(100) MgSe3Zn2 surface [I-4m2, no. 119], film thickness 10.1 Å by LDA => electron affinity 4.18 eV
Cr3Si-type Nb3Si, Mn_{Nb} defect, 1 of 24 replaced by r2SCAN => density of states within about 0.4 eV of the Fermi level 0.975 states/eV per atom
Ba2PoMnO6 [Fm-3m] by HSE06 (remark: not the ground state) => magnetic moment 0.30 μB/atom
(100) Au2CaIn2 surface [I4/mmm, no. 139], film thickness 8.6 Å by PBEsol => density of states within about 0.2 eV of the Fermi level 0.611 states/eV per atom
HgTm [Pm-3m, no. 221] by PBEsol => lattice constant a 3.667 Å, density 12.45 g/cm³, mean distance to the nearest neighbour 3.176 Å, shortest distance between two atoms 3.176 Å [experimental value: a = 3.632 Å (diffraction)]
D022 vanadium trialuminide, Ta_{Al} defect (site 2 of 2), 1 of 27 replaced by HSE06 => substitution energy 1.61 eV
dinickel silicide [Pmmn, no. 59] by r2SCAN => lattice constant a 2.705 Å, lattice constant b 3.749 Å, lattice constant c 6.378 Å, density 7.469 g/cm³, mean distance to the nearest neighbour 2.266 Å, shortest distance between two atoms 2.254 Å [experimental value: Ni2Si (Pnma): density 7.2 g/cm³ (290 K)]
BiI6Na2Tl [R3, no. 146], V_{Na}^0 defect (site 1 of 2), 30-atom host supercell, chemical potentials taken from the elemental phases by SevenNet-l3i5 (machine-learned potential) => formation energy 2.29 eV
AgF6Fr2 [Fm-3m, no. 225] by r2SCAN => lattice constant a 9.237 Å
MoSe3SnTe [Pm, no. 6], 2D sheet, 2-layer slab by r2SCAN+rVV10 (remark: doubtful) => work function 5.59 eV
Fe5CoPt4 [Pmmm] by PBEsol+DMFT => largest lasting moment of a d shell in the paramagnet 2.498 μB, largest instantaneous moment of a d shell 2.760 μB
ordered GaTe0.5S0.5 [Cm, no. 8] by r2SCAN+D3(BJ) => volume 25.8 Å³/atom
CuGePSe [R3m, no. 160] by vdW-DF3-opt2 => density of states within about 0.4 eV of the Fermi level 0.217 states/eV per atom
(0001) hcp cobalt surface [P63/mmc, no. 194], film thickness 17.9 Å by LDA => magnetic moment 1.56 μB/atom
AgPtZr4 [P4/mmm, no. 123] by r2SCAN => density of states within about 0.2 eV of the Fermi level 0.509 states/eV per atom
AlFeMnRu [R3m, no. 160], Fe_{Mn}^0 defect, 32-atom host supercell, chemical potentials taken from the elemental phases by PBEsol => formation energy 0.34 eV
KGeH3 [P21/m] by LDA => formation energy -0.22 eV/atom
ordered GaP0.875As0.125 [Fmm2, no. 42], As_{Ga}^0 defect (site 4 of 4), 32-atom host supercell, chemical potentials taken from the elemental phases by PET-OMAD-S (machine-learned potential) => formation energy 2.08 eV
LaLu5N6 [C2/m, no. 12] by WC => calculated band gap 0.00 eV
(10-11) Ag2Pt3 surface [R-3m, no. 166], film thickness 9.6 Å by PBEsol => density of states within about 0.2 eV of the Fermi level 1.005 states/eV per atom
TiAu4 [C2/m], Pd substituting for Ti, 1 in 6 by MACE-MPA-0 (machine-learned potential) => substitution energy 1.13 eV
AlAs3BGa [Imm2, no. 44] by MACE-MPA-0 (machine-learned potential) => shear modulus (Hill average) 34.60 GPa, Young's modulus (Hill average) 90.13 GPa, Poisson's ratio (Hill average) 0.302, Vickers hardness (empirical estimate) 5.224 GPa, longitudinal speed of sound in a polycrystal 5.179 km/s, transverse speed of sound in a polycrystal 2.756 km/s
AgCdCuGeSe4 [I-4, no. 82], Zn_{Ag} defect, 1 of 4 replaced by r2SCAN => lattice constant a 5.892 Å, lattice constant c 11.38 Å, mean distance from the doped site to its 4 nearest neighbours 2.500 Å, change in volume per atom 0.059 %
In3Te2, (11-20)-oriented film, thickness ≈ 9 Å, Sc substituted for the outermost In by PBEsol => ionization potential 4.17 eV